Volume, by material and method

CdAs2O6 (P-31m). Calculations give 10.92 Å³/atom with LDA, 11.06 Å³/atom with HSE06, 11.08 Å³/atom with r²SCAN, 11.2 Å³/atom with PBEsol, 10.96 Å³/atom with r2SCAN+rVV10, 11.64 Å³/atom with PET-OMat-S (machine-learned potential), 11.65 Å³/atom with PBE and 11.29 Å³/atom with r2SCAN-L. In the lab it is 10.91 Å³/atom (293 K, diffraction).

C3H9In (R-3). Calculations give 11.06 Å³/atom with r2SCAN+rVV10. Experiment gives 11.72 Å³/atom (100 K, diffraction).

Sr4IrO6 (R-3c). Calculations give 14.81 Å³/atom with r²SCAN, 15.24 Å³/atom with SevenNet-l3i5 (machine-learned potential), 14.62 Å³/atom with r2SCAN+rVV10 and 14.46 Å³/atom with PBEsol. Experiment gives 14.79 Å³/atom (diffraction).

C18H16B2F8N4 (P-1). Calculations give 9.35 Å³/atom with r2SCAN+rVV10. Experiment gives 10.11 Å³/atom (180 K, diffraction).

RbPSe6 (Pca21). Calculations give 26.17 Å³/atom with LDA, 32.22 Å³/atom with PBE, 32.68 Å³/atom with BEEF-vdW, 30.58 Å³/atom with r²SCAN, 28.14 Å³/atom with PBEsol, 28.77 Å³/atom with HSEsol, 28.42 Å³/atom with rev-vdW-DF2 and 31.78 Å³/atom with HSE06. In the lab it is 28.92 Å³/atom (293 K, diffraction).

GdInO3 (P63cm). Calculations give 14.4 Å³/atom with r²SCAN, 14.38 Å³/atom with HSE06, 14.87 Å³/atom with PBE+U, 14.28 Å³/atom with r2SCAN+rVV10 and 14.32 Å³/atom with r2SCANh. In the lab it is 14.27 Å³/atom (273 K, diffraction).

low-cristobalite GaPO4. Calculations give 15.03 Å³/atom with PBE, 14.55 Å³/atom with vdW-DF2, 15.55 Å³/atom with MACE-MPA-0 (machine-learned potential), 13.68 Å³/atom with AFQMC on the volume (with the RPA's size correction), 14.26 Å³/atom with PBEsol, 14.84 Å³/atom with PBE0, 14.86 Å³/atom with HSE06 and 14.1 Å³/atom with r2SCAN0. Measurements give 13.89 Å³/atom (diffraction).

Ag6Mo10O33 (P-1). Calculations give 13.31 Å³/atom with r²SCAN, 13.29 Å³/atom with r2SCAN0, 13.3 Å³/atom with r2SCANh, 12.98 Å³/atom with r2SCAN+rVV10, 13.09 Å³/atom with r2SCAN+D3, 13.1 Å³/atom with r2SCAN+D4, 13.18 Å³/atom with HSE06+D3 and 13.52 Å³/atom with PBE+D3. Measurements give 13.71 Å³/atom (diffraction).

NaNpO2(OH)2 (P212121). Calculations give 11.22 Å³/atom with r²SCAN and 11.25 Å³/atom with r2SCAN+U. Measurements give 11.45 Å³/atom (298 K, diffraction).

Fe2SiO4 (Pnma). Calculations give 10.96 Å³/atom with PBE, 10.98 Å³/atom with PBE0, 11.17 Å³/atom with LAK, 10.81 Å³/atom with r2SCAN0, 10.99 Å³/atom with HSE06, 9.86 Å³/atom with LDA, 10.85 Å³/atom with r²SCAN and 11.42 Å³/atom with BLYP. Experiment gives 10.98 Å³/atom (diffraction) and 11.01 Å³/atom (diffraction).

antiperovskite Mn3RhN. Calculations give 12.11 Å³/atom with r²SCAN. Experiment gives 12.19 Å³/atom (diffraction) and 12.21 Å³/atom (diffraction).

LiSmGe2 (Pnma). Calculations give 20.11 Å³/atom with r²SCAN. Experiment gives 19.92 Å³/atom (200 K, diffraction).

Sr2CeIrO6 (P21/c). Calculations give 14.12 Å³/atom with r²SCAN, 14.4 Å³/atom with PBE, 14 Å³/atom with r2SCANh, 14.4 Å³/atom with MACE-MPA-0 (machine-learned potential), 13.88 Å³/atom with PBEsol and 14.12 Å³/atom with r2SCAN+U. In the lab it is 14.07 Å³/atom (diffraction).

NbCl4 (C2/m). Calculations give 21.26 Å³/atom with LDA, 24.3 Å³/atom with r2SCAN+rVV10, 25.23 Å³/atom with MACE-MPA-0+D3(BJ) (machine-learned potential), 24.83 Å³/atom with r2SCAN+D3(BJ)-ATM, 23.14 Å³/atom with vdW-DF-cx, 25.04 Å³/atom with r2SCAN+D4, 24.56 Å³/atom with optB88-vdW and 24.09 Å³/atom with rev-vdW-DF2. Measurements give 24.57 Å³/atom (diffraction).

(C4H4N2)(C6H2O2F4) (P-1). Calculations give 9.97 Å³/atom with r2SCAN+rVV10. Experiment gives 10.81 Å³/atom (294 K, diffraction).

Ba3GaS4Br (Pnma). Calculations give 28.02 Å³/atom with r2SCAN+rVV10. Experiment gives 27.56 Å³/atom (153 K, diffraction).